First-principles data

r2SCAN+U predicts that monoclinic LuFe₂O₄ (P2/m, monoclinic) has a net magnetic moment μ of 0.00 Bohr magnetons per atom. In experiments on LuFe2O4 (R-3m), the net moment is 0.414 μB/atom (a saturated moment, from the magnetisation).